Computed values

Experimentally, unstrained Cu2ZnSnS4 (I-4) has a volume of 20.02 Å³/atom (293 K, diffraction). With DFT-PBEsol, we obtain for Cu2ZnSnS4 [I-4] (+2% biaxial strain in the (001) plane) a volume of 19.8 Å³/atom. With PET-OMAD-S (machine-learned potential), we obtain for Ag6GeCrS8 [Pm] (-2% biaxial strain parallel to (010)) a volume of 20.8 Å³/atom. With MACE-MPA-0 (machine-learned potential), we obtain for Sr3ZrHf2O9 [P4/mmm] (-0.75% biaxial strain parallel to (110)) a volume of 14.3 Å³/atom. With DFT-PBE, we obtain for InBSbAs [P3m1] a volume of 23.7 Å³/atom. With GFN1-xTB (tight binding), we obtain for Si7C [P-43m] a volume of 18.9 Å³/atom. Measurements on unstrained LuVO4 (I41/amd) find a volume of 12.80 Å³/atom (298 K, diffraction). With DFT (r2SCAN), we obtain for zircon-type LuVO4 [I41/amd] (uniaxial [001] strain of +3%) a volume of 12.9 Å³/atom. Calculations on Mn6CdGaC2 [P4/mmm] with SevenNet-0 (machine-learned potential) yield a volume of 11.8 Å³/atom. Experimentally, unstrained ZnGeN2 (Pna21) has a volume of 11.40 Å³/atom (diffraction). Calculations on ZnGeN2 [R3m] (uniaxial [0001] strain of +2%) with PET-OMAD-S+D3(BJ) (machine-learned potential) yield a volume of 11.4 Å³/atom. Calculations on CaPbS2 [R-3m] with DFT-PBEsol yield a volume of 24.2 Å³/atom. Calculations on Mg2Zn2TeSe3 [Fmm2] with SevenNet-0 (machine-learned potential) yield a volume of 26.7 Å³/atom. Calculations on Ta3NbS7Se [P3m1] (+1.5% biaxial strain in the (0001) plane) with PBE+D3(BJ) yield a volume of 19.1 Å³/atom. Measurements on SiO2 (P212121) find a volume of 15.57 Å³/atom (diffraction). Calculations on SiO2 [P212121] with PET-OMAD-S (machine-learned potential) yield a volume of 14.9 Å³/atom. Calculations on rock-salt BaO with PBE+D4 yield a volume of 21.5 Å³/atom. Calculations on Fe2V2O7 [Fdd2] with PBE+U yield a volume of 14.0 Å³/atom. Calculations on In3P2Sb [I-4m2] (under an applied pressure of 3 GPa) with DFT-PBEsol yield a volume of 26.9 Å³/atom. Measurements on InGaO3 (P63/mmc) find a volume of 11.42 Å³/atom (diffraction). Calculations on InGaO3 [C2/m] with SevenNet-0+D3(BJ) (machine-learned potential) yield a volume of 11.8 Å³/atom.